Simulation summary

| compound | symmetry | case | functional | remark | result | measured |
|---|---|---|---|---|---|---|
| PtNi6Au | P4/mmm | -1.5% biaxial strain in the (001) plane | EAM (force field) | - | volume 11.8 Å³ per atom | - |
| VTiCSi | #164 | -1.6% uniaxial strain along [0001] | hybrid DFT (HSE06) | - | volume 11.7 Å³ per atom | - |
| CdLi$_2$SiS$_2$Se$_2$ | #9 | -1.5% biaxial strain in the (001) plane | CHGNet 0.3.0 (machine-learned potential) | - | energy relative to the unstrained cell 0.937 meV/atom; mean in-plane stress, positive in tension -0.452 GPa | - |
| Fe5Co6In | Immm | -0.8% biaxial strain in the (001) plane | DFT (r2SCAN) | - | computed band gap 0.00 eV | - |
| NbWMo4 | Cmmm | - | DFT (r2SCAN) | - | lattice constant a 4.488 Å; lattice constant b 9.525 Å; lattice constant c 4.494 Å; density 11.42 g/cm³; mean distance to the nearest neighbour 2.740 Å | - |
| Ag5Cu3 | I4mm | - | SCAN+rVV10 | - | volume 14.8 Å³ per atom | - |
| Heusler NbCo2Al | Fm-3m | - | DFT (LDA) | - | density of states within about 0.2 eV of the Fermi level 0.725 states/eV per atom; mean Fermi velocity 2.300 10⁵ m/s; spin polarisation near the Fermi level 2.76 %; largest spin moment on one atom 0.827 μB | ordered moment = 0.67 μB (for Co) |
| TaZrSc$_6$ | #25 | - | DFT (r2SCAN) | - | density 4.868 g/cm³; mean distance to the nearest neighbour 3.114 Å; lattice constant a 5.065 Å; lattice constant b 6.474 Å; lattice constant c 5.638 Å; mean distance from the Ta site to its 12 nearest neighbours 3.168 Å | - |
| GaAlPd$_{10}$As$_2$ | #139 | - | SevenNet-l3i5 (machine-learned potential) | - | lowest optical phonon at the zone centre (negative if imaginary) 30.59 cm⁻¹ | - |
| In5Ga3S8 | P3m1 | - | DFT (PBEsol) | - | hole mass (harmonic mean over directions) 0.681 m_e | - |
| Al$_5$NiAgRh | #156 | at 2 GPa | DFT (r2SCAN) | - | change in volume -1.476 % | - |
| AlGaSSe2 | P1 | - | optB88-vdW | doubtful: it includes the strain energy of another functional's geometry | energy relative to the Pmm2 order 1.027 meV/atom | - |